Simulation summary

1. MgHf2N3 (magnesium hafnium nitride) [C2/m, monoclinic]: r2SCAN meta-GGA bulk modulus 232 GPa
2. OS5Zr3 [Cm, monoclinic]: r2SCAN+rVV10 bulk modulus 37 GPa
3. Be3PdTe4 (beryllium palladium telluride) [P-4m2, tetragonal]: r2SCAN+rVV10 bulk modulus 65 GPa
4. AlB2-type HfB2 [P6/mmm]: r2SCAN+rVV10 bulk modulus 260 GPa; vs experiment: bulk modulus 282 GPa (powder, radial X-ray diffraction under pressure)
5. SnMo5O8 [P21/c]: r2SCAN meta-GGA bulk modulus 175 GPa
6. Ca3HfSn2N6 (calcium hafnium tin nitride) [P-3m1, trigonal]: r2SCAN+rVV10 bulk modulus 170 GPa
7. CaCo2O4 (calcium cobalt oxide) [P2/m, monoclinic]: r2SCAN meta-GGA bulk modulus 165 GPa
8. HLiNd2O3 [Immm, orthorhombic]: r2SCAN meta-GGA bulk modulus 146 GPa
9. As2Cs2O16SnTiW2 [P1, triclinic]: r2SCAN meta-GGA bulk modulus 18 GPa
10. LiBa4CrRe2O12 [R-3m]: r2SCAN+U bulk modulus 128 GPa
11. Ge4Mo8Sc9Si12Ta3 [Pm, monoclinic]: r2SCAN meta-GGA bulk modulus 163 GPa
12. NiCoO2 (nickel cobalt oxide) [P2_1/m, monoclinic]: r2SCAN meta-GGA bulk modulus 197 GPa
13. MgZr2SnSe6 (magnesium zirconium tin selenide) [R3, rhombohedral]: r2SCAN+rVV10 bulk modulus 61 GPa
14. Al2Mo3O8 (aluminum molybdenum oxide) [P6_3mc, hexagonal]: r2SCAN meta-GGA bulk modulus 221 GPa
15. spinel magnesium orthosilicate: r2SCAN meta-GGA bulk modulus 191 GPa; vs experiment: bulk modulus 184 GPa (γ (spinel))
16. Ga2AlN3 (gallium aluminum nitride) [P3m1, trigonal]: r2SCAN meta-GGA bulk modulus 202 GPa
17. Sc-Zr-Tc compound ScZrTc4 [P-3m1, trigonal]: r2SCAN meta-GGA bulk modulus 214 GPa
18. Mg6Se7 (magnesium selenide) [P-3m1, trigonal]: r2SCAN+rVV10 bulk modulus 64 GPa
19. Nb2V4O9 (niobium vanadium oxide) [P3c1, trigonal]: r2SCAN+U bulk modulus 174 GPa
20. B2Mo3S9 [P-62m, hexagonal]: r2SCAN+rVV10 bulk modulus 48 GPa
21. HfTi3N5 (hafnium titanium nitride) [C2/m, monoclinic]: r2SCAN meta-GGA bulk modulus 260 GPa
22. Ca2Ge2Li2Se3Sr2Te4 [R-3m, rhombohedral]: r2SCAN+rVV10 bulk modulus 45 GPa
23. Y2CS [R-3m]: r2SCAN meta-GGA bulk modulus 110 GPa
24. GaAlP2 (gallium aluminum phosphide) [P3m1, trigonal]: r2SCAN meta-GGA bulk modulus 89 GPa
25. Ti3GaC [Pm-3m]: r2SCAN meta-GGA bulk modulus 164 GPa
26. RbNaIn2Te4 (rubidium sodium indium telluride) [P4/mcc, tetragonal]: r2SCAN+rVV10 bulk modulus 22 GPa
27. LiCaBr3Cl2 [Pnma]: r2SCAN meta-GGA bulk modulus 16 GPa
28. YCF [C2/m]: r2SCAN meta-GGA bulk modulus 78 GPa
29. Be4Fe3O24Si6Zn5 [P1, triclinic]: r2SCAN+U bulk modulus 141 GPa
30. BaMo3Te3 [P63/m]: r2SCAN+rVV10 bulk modulus 56 GPa
31. Tl2Cd3Te4 (thallium cadmium telluride) [Pnma, orthorhombic]: r2SCAN+rVV10 bulk modulus 27 GPa
32. AuP3S4Y8 [R-3m, rhombohedral]: r2SCAN meta-GGA bulk modulus 89 GPa